InGa4P5 [R3m], (11-20) surface plane, 7.8 Å thin film
functional: HSE06
calculated smallest valence-to-conduction band gap at the same k-point: 2.389 eV

Cs2MgSnTe4 [I-42m], (100) surface plane, 9.0 Å thin film
functional: PBEsol+D3(BJ)
calculated smallest valence-to-conduction band gap at the same k-point: 1.629 eV

HfSnSSe3 [Pm], sheet, 3 layers
functional: HSE06+D3(BJ)
calculated smallest valence-to-conduction band gap at the same k-point: 1.329 eV

Cu2ZnI4 [I-42m], (101) surface plane, 10.6 Å thin film
functional: PBEsol
calculated smallest valence-to-conduction band gap at the same k-point: 2.118 eV
expt.: Cu2ZnI4 (I-42m): band gap 3.1 eV (film, optical absorption)

GaAsO4 [C2221], (110) surface plane, 10.0 Å thin film
functional: HSE06
calculated smallest valence-to-conduction band gap at the same k-point: 4.938 eV

TiGeTe4 [Cmc21], isolated sheet, 1L
functional: HSE06+D3(BJ)
calculated smallest valence-to-conduction band gap at the same k-point: 1.052 eV
hole effective mass (harmonic mean over directions): 0.216 m_e

BeZn2Te3 [Imm2], (100) surface plane, 4.2 Å thin film
functional: r2SCAN+rVV10
calculated smallest valence-to-conduction band gap at the same k-point: 2.843 eV

Li2SnF6 [P42/mnm], (001) surface plane, 13.8 Å thin film
functional: HSE06
calculated smallest valence-to-conduction band gap at the same k-point: 7.780 eV